DFT results

We ran r2SCAN+U on Cs2MgMnF6 in Fm-3m, cubic and found that its energy of formation is -3.2 eV/atom.

When rock-salt potassium bromide is calculated with r2SCAN0, the energy of formation is -2.0 eV/atom. Experimentally, it has a formation enthalpy of -392.1 kJ/mol (298 K, thermochemical tables).

We ran r2SCAN on PbMo2O7 in Cmc21, orthorhombic and found that its energy of formation is -1.9 eV/atom.

When SrAgBi in P63mc, hexagonal is calculated with r2SCAN, the energy of formation is -0.7 eV/atom.

When YFe2Co2 in I4/mmm, tetragonal is calculated with PBE, the energy of formation is -0.1 eV/atom.

We ran r2SCAN on LiBaN in P42/mmc and found that its energy of formation is -0.5 eV/atom.

We ran r2SCAN on CaMgZnN2 in P2/m, monoclinic and found that its energy of formation is -0.8 eV/atom.

When CsMn2F6 in Imma, orthorhombic is calculated with PBE+U, the energy of formation is -3.0 eV/atom.

We ran r2SCAN on TiVRh6 in Fm-3m and found that its energy of formation is -0.5 eV/atom.

We ran r2SCAN+U on Hg2FeWO6 in C2/m and found that its energy of formation is -1.3 eV/atom.

We ran r2SCAN+rVV10 on VBr3 in P63/mcm and found that its energy of formation is -1.1 eV/atom. When VBr3 (R-3) is measured, the formation enthalpy is -107 kcal/mol (298 K).

When rhombohedral antimony(III) telluride in R-3m, rhombohedral is calculated with PBE, the energy of formation is -0.1 eV/atom. In experiments on it, the formation enthalpy is -56.5 kJ/mol (rhombohedral, 298 K).